Calculated properties

We ran PBEsol on Mo3TaN4 in P-6m2 and found that its mean atomic volume is 10 Å³/atom.

In the lab, MgS (cubic, Fm-3m) shows a linear thermal expansion coefficient of 14.6 10⁻⁶/K. When wurtzite magnesium sulphide in P63mc is calculated with PBEsol (remark: doubtful), the orientation-averaged linear thermal expansion coefficient α_L(300 K) is 4.225 10⁻⁶/K.

We ran PET-MAD-S 1.6 (machine-learned potential) on BiScInN3 in I4mm and found that its mean atomic volume is 14 Å³/atom.

When delafossite silver indium oxide is calculated with PBEsol, the frequency of the lowest Γ-point optical mode (negative values denote imaginary frequencies) is 84.17 1/cm, the average lattice thermal conductivity at 300 K is 18.99 W m⁻¹ K⁻¹, the lattice thermal conductivity perpendicular to the c axis at 300 K is 16.47 W m⁻¹ K⁻¹, the lattice contribution to the c-axis thermal conductivity at 300 K is 24.02 W m⁻¹ K⁻¹ and the average lattice thermal conductivity of the isotopically pure crystal at 300 K is 19.07 W m⁻¹ K⁻¹.

We ran r2SCAN on Au2AgIn in P3m1 (remark: doubtful) and found that its N(E) within ~0.2 eV of E_F is 0.240 states/eV per atom.

We ran PBEsol on CaF2-type Ga2Pt (-1% equibiaxial strain in (110)) (remark: doubtful) and found that its E(ε) − E(0) is 1.711 meV per atom.

When InAlSb2 in P-4m2 is calculated with LDA, the alloy formation enthalpy from the F-43m parent compounds AlSb and InSb is 6.137 meV per atom.

Measurements on BN (F-43m) find a volume of 5.91 Å³/atom (diffraction). We ran PBEsol on w-boron nitride in P63mc and found that its mean atomic volume is 6 Å³/atom.

We ran PBEsol on GaAlP2 in P-4m2 (+3.6% biaxial strain in the (110) plane) and found that its longitudinal wave velocity of the polycrystalline aggregate is 6.596 km/s, its shear sound speed (polycrystalline) is 3.882 km/s and its Debye temperature derived from elastic moduli is 464.6 K.

In experiments on CdF2 (Fm-3m) at ambient pressure, the electron mass is 0.4 m_e. We ran LDA on fluorite CdF2 in Fm-3m (at 10 GPa) and found that its conduction-band effective mass is 0.38 m₀.

When hexagonal lanthanum oxysulfide in P-3m1 (+1.6% equibiaxial strain in (0001)) is calculated with LAK, the hole eff. mass (directional harmonic avg.) is 2.007 m₀, the E(ε) − E(0) is 5.116 meV per atom and the mean in-plane stress (negative in compression) is 2.557 GPa.

In experiments on unstrained InP (zincblende, F-43m), the electron mass is 0.08 m_e (298 K). We ran RPBE on ZB indium(III) phosphide (+0.75% equibiaxial strain in (001)) and found that its conduction-band effective mass is 0.03 m₀.